First-principles data

We ran r²SCAN on orthorhombic GeZr₂O₆ (Immm, No. 71) and found that its mean atomic volume is 10.4 A^3/atom.

When 2H-ScCuO₂ (P6₃/mmc, No. 194) is calculated with PET-OMat-S+D3(BJ) (machine-learned potential), the mean atomic volume is 12.7 A^3/atom. In the lab, it shows a volume of 12.79 Å³/atom (300 K, diffraction).

We ran PBEsol on hexagonal LiO (P63/mmc) (-0.8% uniaxial strain along [11-20]) and found that its mean atomic volume is 8.1 A^3/atom. In experiments on unstrained LiO (P63/mmc), the volume is 8.47 Å³/atom (diffraction).

We ran PBEsol on orthorhombic TaNbP₂ (Imm2, No. 44) and found that its mean atomic volume is 15.5 A^3/atom.

We ran vdW-DF-C09 on rhombohedral BAlSb₂ (R3m, No. 160) and found that its mean atomic volume is 24.0 A^3/atom.

When monoclinic MgZn₂ (C2/m, No. 12) is calculated with PBE, the mean atomic volume is 16.9 A^3/atom. When MgZn2 (P63/mmc) is measured, the volume is 16.23 Å³/atom (diffraction).

We ran AM05 on orthorhombic Zr₂TiVSi₄ (Pmm2, No. 25) (at 6 GPa) and found that its mean atomic volume is 15.2 A^3/atom.

We ran PET-OMat-S (machine-learned potential) on hexagonal TiB₂ (titanium diboride) (P6/mmm, No. 191) (at 16 GPa) and found that its mean atomic volume is 8.1 A^3/atom. Experiment gives TiB2 (P6/mmm) at ambient pressure a volume of 8.59 Å³/atom (diffraction).

When monoclinic FeCo₂S₄ (C2/m, No. 12) is calculated with PBE, the mean atomic volume is 14.0 A^3/atom.

We ran RPBE on orthorhombic InAlAsBi (Pmm2, No. 25) and found that its mean atomic volume is 32.0 A^3/atom.

We ran PET-OMat-S (machine-learned potential) on PbZnTe2 (R-3m) and found that its mean atomic volume is 29.3 A^3/atom.

When hexagonal AlBNSb (P6̄m2, No. 187) is calculated with rVV10, the mean atomic volume is 20.5 A^3/atom.

When B2NP (R3m) is calculated with LDA, the mean atomic volume is 8.6 A^3/atom.

We ran PBEsol on SnS2 (I-42d) and found that its mean atomic volume is 27.3 A^3/atom.

We ran r²SCAN on cubic Mg₂Sb (Fm3̄m, No. 225) and found that its mean atomic volume is 26.9 A^3/atom.

When trigonal HfZr₃Mo₂N₆ (P3̄m1, No. 164) (+0.5% biaxial strain parallel to (112̄0)) is calculated with PBEsol, the mean atomic volume is 11.3 A^3/atom.